HfTaNb [#107] was studied in r²SCAN, where its ρ$_{ph}$(300 K) in the ab plane equals 37.74 μΩ cm, its phonon-limited resistivity along the c axis at 300 K equals 65.73 μΩ cm, its λ equals 1.313 and its mean free path of electrons at 300 K equals 1.785 nm. As measured, HfTaNb (alloy, Im-3m) has an electron–phonon coupling constant of 0.868 (by McMillan's formula, McMillan formula).

Within r²SCAN, Rb$_2$AuCuSe$_2$ [#12] is found to have a softest optical mode frequency at q = 0 (negative if unstable) of 25.76 cm^-1, a mean clamped-ion dielectric constant of 4.434 and an isotropically averaged refractive index n(λ → ∞) of 2.106.

ScInS$_2$ [#194] was studied in HSE03, where its average volume per atom equals 22.6 A^3/atom.

Within r²SCAN, AlNbO$_4$ (aluminum niobate) [#119] (initialized in the I$\bar{4}$m2 phase) (remark: without LO-TO splitting) is found to have a top zone-centre optical mode of 707 cm^-1.

Within MACE-MPA-0+D3(BJ) (machine-learned potential), SbAsOS$_2$ [#36] is found to have a highest zone-center phonon frequency of the computed cell of 553.3 cm^-1.

Within r²SCAN+D3(BJ)-ATM, SrTiO$_3$ (strontium titanate) [#11] is found to have an average volume per atom of 16.2 A^3/atom. In the lab, SrTiO3 (Pm-3m) shows a volume of 11.91 Å³/atom (diffraction).

Within PBEsol, Ca$_6$NiPd$_2$In$_3$ [#65] is found to have a density of states N(E) averaged over approximately E$_F$ ± 0.4 eV of 0.564 states/eV per atom, a G$_H$ of 23.39 GPa, a modulus of elasticity (Hill average) of 60.21 GPa, a highest zone-center phonon frequency of the computed cell of 211.8 cm^-1, an enthalpy of mixing ΔH$_{mix}$ from the P4/mmm end members Ca$_2$PdIn and Ca$_2$NiIn of 2.124 meV atom⁻¹ and a Poisson's ratio (Voigt–Reuss–Hill average) of 0.287.

chalcopyrite lithium thioindate [#122] was studied in HSE06, where its computed E$_{gap}$ equals 3.31 eV. When LiInS2 (orthorhombic, Pna21) is measured, the band gap is 3.57 eV (direct).

CaSiO2S [P4mm] was studied in LAK, where its average volume per atom equals 13.5 A^3/atom.

Ca$_2$Al$_2$Se$_5$ [#164] ((0001)-plane biaxial strain: +0.5%) was studied in HISS, where its computed E$_{gap}$ equals 2.13 eV.

Within r²SCAN, ordered Ba$_{0.25}$Sr$_{0.75}$IBr [#6] is found to have a mean clamped-ion dielectric constant of 3.844 and an isotropically averaged refractive index n(λ → ∞) of 1.961.

ordered RbSe$_{0.75}$S$_{0.25}$ [#156] was studied in rev-vdW-DF2, where its average volume per atom equals 37.1 A^3/atom.